1. rhombohedral Al4C3 (R-3m), Si substituting for Al (site 1 of 2), 1 in 16: HSE06 calculated maximum bandgap in the neighbourhood of the Fermi energy 2.136 eV, calculated HOMO-LUMO gap 0.000 eV; vs measured: undoped Al4C3 (R-3m): band gap 2.3 eV (single crystal, optical absorption)
2. HfTiO4 (P2/c), (001) surface, 10.1 Å film: GGA-PBE electron affinity χ 3.8 eV
3. ZrGa2-type Al2Ti, V_Al^{0} (site 1 of 3), calculated in a cell of 36 atoms: r²SCAN near-Fermi-level density of states (DOS, window half-width ≈ 0.4 eV) 0.509 states/eV per atom
4. α-ZrSi (Pnma), (001) surface, 10.6 Å film: BLYP near-Fermi-level density of states (DOS, window half-width ≈ 0.2 eV) 0.684 states/eV per atom